orthorhombic Cu2V (No. 71) was studied in r²SCAN, where its lowest zone-center optical phonon frequency (negative if imaginary) equals 131.3 cm^-1.

Within r²SCAN, PbHgZnTe3 (I4mm) (at 1 GPa) is found to have a volume of 29 Å3/atom.

Within PET-OMat-S (machine-learned potential), NiAuAgIn2 (P3m1) (remark: without LO-TO splitting) is found to have a highest Γ-point phonon frequency of 192 cm^-1.

cubic HgKF3 (No. 221) was studied in vdW-DF3-opt2, where its K0 equals 57 GPa.

Within HSE, rhombohedral CuSr2O2I (No. 166) (-0.8% biaxial strain in the (0001) plane) is found to have a calculated lowest direct bandgap of 4.230 eV, a total energy per atom referenced to zero strain of 1.192 meV/atom and an avg. in-plane stress (+ = tension) of -0.810 GPa.

Within GGA-PBEsol, MgLi5Mn3Ni3 (Imm2) is found to have a volume of 13 Å3/atom.

tetragonal In2LiAgTe4 (No. 82) was studied in PET-OMat-S+D3(BJ) (machine-learned potential), where its K0 equals 33 GPa.

Within HSE06+D3(BJ), monoclinic C4H6 (No. 12) (-2.25% biaxial strain in the (001) plane, other dimensions held) is found to have a calculated energy band gap of 6.1 eV.

Within HSE, trigonal Ge4Si7C (No. 156) (on the lattice of Sn4Si7C) is found to have a calculated energy band gap of 0.0 eV.

Within r²SCAN, monoclinic Cd6Pb2Se7S (No. 8) (remark: doubtful: the gap is so narrow that the bands may be inverted) is found to have a hole effective mass mh* harmonically averaged over directions of 0.446 m0.

trigonal Cd3SnSTe3 (No. 156) (+1.6% biaxial strain in the (11-20) plane, other dimensions held) was studied in GGA-PBEsol, where its total energy per atom referenced to zero strain equals 3.511 meV/atom and its avg. in-plane stress (+ = tension) equals 1.198 GPa.

Within HSE, CrNb2CN2 (I4/mmm) is found to have a formation enthalpy of -0.7 eV per atom.

Within r2SCAN+rVV10, Si4H8N2S2 (C2/c) (-1% biaxial strain in the (100) plane) is found to have a first-shell N bond distance (max.) of 1.468 Å and an ε⊥ (normal to the (100) plane) of 0.778 %.

Within SevenNet-0 (machine-learned potential), Cu2CdSiO2Te2 (C2) is found to have a volume of 20 Å3/atom.

monoclinic Ga2Si2S5O (No. 8) was studied in r2SCAN+D3(BJ)-ATM, where its formation enthalpy equals -0.9 eV per atom.

Within GGA-PBEsol, Nb2Co4Al3 (P-3m1) is found to have an elastic stiffness coefficient c13 of 108.3 GPa, an elastic stiffness coefficient c33 of 329.8 GPa, an elastic stiffness coefficient c44 of 33.54 GPa, a maximum spin magnetic moment on a single atom of 0.944 Bohr magnetons, a Poisson's ratio from the Hill-averaged bulk and shear moduli of 0.371 and a polycrystalline longitudinal sound velocity of 5.975 km/s.

LuHBrI (P3m1) was studied in r2SCAN+D3(BJ), where its length of lattice vector a equals 3.820 Å, its lattice constant c equals 29.39 Å, its ρ_calc equals 6.846 g/cm3 and its mean nearest-neighbour distance equals 2.581 Å.

Within DFT-LDA, CaHfPb2O6 (F-43m) is found to have a volume of 14 Å3/atom.

Measurements on CuLaO3 (P4/mmm) at ambient pressure find a volume of 11.59 Å³/atom (diffraction). cubic perovskite CuLaO3 (at 16 GPa) was studied in r2SCAN+SOC, where its volume equals 11 Å3/atom.

Within SevenNet-0 (machine-learned potential), tetragonal Co8Cr (No. 139) (remark: without LO-TO splitting) is found to have a highest Γ-point phonon frequency of 243 cm^-1.

trigonal SiP4Se7 (No. 164) was studied in rVV10 (remark: doubtful: the gap is so narrow that the bands may be crossed or inverted), where its calculated lowest direct bandgap equals 0.211 eV.

Within DFT-LDA, tetragonal Ir2Co3Si5 (No. 123) (remark: doubtful: it includes the strain energy of another functional's geometry) is found to have a formation enthalpy of -0.5 eV per atom.

Mg4La4Zn3CdIn4 (P-43m) was studied in r²SCAN, where its length of lattice vector a equals 7.366 Å, its ρ_calc equals 5.904 g/cm3 and its mean nearest-neighbour distance equals 3.166 Å.

Within HSE06+D3, InAl3S4 (P63mc) is found to have a calculated lowest direct bandgap of 3.195 eV.